Calculated properties

- tetragonal AgZnVO4 [#82]: DFT-r2SCAN volume 15.3 Å³/atom
- monoclinic ordered TaTe1.75S0.25 [#6]: optB88-vdW density of states within about 0.4 eV of the Fermi level 0.546 states/eV per atom
- tetragonal MgSc2SnO [#123]: mBEEF density of states within about 0.2 eV of the Fermi level 0.580 states/eV per atom
- rhombohedral Ti3MoSe6 [#148]: DFT-PBEsol density of states within about 0.2 eV of the Fermi level 0.649 states/eV per atom, spin polarisation near the Fermi level -8.54 %, largest spin moment on one atom 0.641 μB
- tetragonal Sc5Rh4Cu [#123], [100], [001] shear strain component = +1.5%: DFT-PBEsol density of states within about 0.2 eV of the Fermi level 0.434 states/eV per atom, energy relative to the unstrained cell 0.621 meV/atom, shear stress 0.844 GPa
- rhombohedral Pb3CdSnTe5 [#160], biaxially strained by +0.8% in the (0001) plane: DFT-PBEsol hole mass (harmonic mean over directions) 0.172 m_e, energy relative to the unstrained cell 0.751 meV/atom, mean in-plane stress, positive in tension 0.494 GPa
- cubic PtCu3 [#221]: EAM (force field) volume 11.8 Å³/atom
- tetragonal Ti3WRu3Co [#99]: DFT-PBEsol density 10.32 g/cm³, mean distance to the nearest neighbour 2.601 Å, lattice constant a 3.012 Å, lattice constant c 12.23 Å, mean distance from the W site to its 14 nearest neighbours 2.816 Å
- tetragonal CBrN [#107], at 4 GPa: PBEsol+D3(BJ) volume 18.5 Å³/atom
- monoclinic In4AlN3As2 [#8], uniaxially strained by +2% along [010]: PET-OMat-S (machine-learned potential) volume 19.2 Å³/atom
- monoclinic Au3Pd7 [#12]: EAM (force field) bulk modulus 181 GPa
- SnGe [F-43m]: DFT-r2SCAN lattice constant a 6.128 Å, density 5.523 g/cm³, mean distance to the nearest neighbour 2.653 Å
- triclinic C22H8S6 [#2], at 0.5 GPa: EV93 (remark: doubtful) mean electron mass 8.74 m_e
- hexagonal Hf7P3 [#186]: DFT-HSE06 volume 18.6 Å³/atom
- TaSiGe [P3112]: DFT (LDA) density of states within about 0.2 eV of the Fermi level 0.355 states/eV per atom
- HgTe [P63/mmc], at 1 GPa: WC density of states within about 0.2 eV of the Fermi level 0.512 states/eV per atom
- rhombohedral Sb2S2Se [#160]: B1WC theoretical smallest direct gap 0.675 eV; vs expt.: Sb2S2Se (alloy, Pnma): band gap = 1.42 eV (film, optical transmission)
- monoclinic ordered AgAl0.5Ga0.5Te2 [#7]: DFT-PBEsol hole mass (harmonic mean over directions) 0.152 m_e
- monoclinic Hf2Ti4AuSb [#6]: DFT-r2SCAN density 9.839 g/cm³, mean distance to the nearest neighbour 2.657 Å, lattice constant a 5.267 Å, lattice constant b 5.250 Å, lattice constant c 5.293 Å, β of the conventional cell 90.10 °
- hexagonal W2TiO6 [#187]: rVV10 lowest optical phonon at the zone centre (negative if imaginary) -230.8 cm⁻¹
- HfFeRhIn [F-43m]: MACE-MPA-0 (machine-learned potential) energy of formation -0.42 eV/atom
- monoclinic C10H4F3NO2S [#14]: rVV10 (remark: without LO-TO splitting) top optical phonon 3186 cm-1
- tetragonal Nb5Fe4Au [#123]: DFT-r2SCAN (remark: doubtful) net moment 0.50 μB/atom
- rock-salt neptunium monophosphide: DFT (LDA) elastic constant C12 10.38 GPa, elastic constant C44 18.52 GPa, largest spin moment on one atom 3.029 μB, Poisson's ratio (Hill average) 0.303; vs expt.: ordered moment = 1.8 μB (NaCl type, for Np, smaller of two moments in 3+3- structure)
- MgRuIn [Amm2], -1.2% biaxial strain in the (001) plane: LDA+SOC (remark: doubtful: the average over energy may be far from the value at the Fermi level itself, and can even change the other way) density of states within about 0.2 eV of the Fermi level 0.455 states/eV per atom
- monoclinic Sc4FeSeS2 [#10]: DFT (LDA) volume 17.4 Å³/atom
- monoclinic titanium trisulfide [#11], [100], [010] shear strain component = +1.8%: PET-OMat-S+D3(BJ) (machine-learned potential) energy relative to the unstrained cell 0.618 meV/atom, shear stress 0.604 GPa
- trigonal ordered Ga0.625Al0.375Te0.125Se0.875 [#156]: rev-vdW-DF2 mean electron mass 0.13 m_e
- rhombohedral NaLi5Se6 [#155]: DFT-r2SCAN volume 20.2 Å³/atom
- orthorhombic ordered Hg0.2Cd0.8S0.6Se0.4 [#44]: DFT-r2SCAN density 5.575 g/cm³, mean distance to the nearest neighbour 2.585 Å, lattice constant a 4.248 Å, lattice constant b 4.248 Å, lattice constant c 29.85 Å, mean distance from the Cd site to its 4 nearest neighbours 2.602 Å
- C4H12Si [Pnma], at 6 GPa: non-SCC DFTB+LJ (tight binding) mean electron mass 5.29 m_e
- tetragonal RaCr2Bi2 [#139], at 0.5 GPa: DFT-r2SCAN lattice constant a 4.860 Å, lattice constant c 12.66 Å, density 8.307 g/cm³, mean distance to the nearest neighbour 3.033 Å, shortest distance from Ra to its first shell of neighbours 3.839 Å, longest distance from Ra to its first shell of neighbours 3.990 Å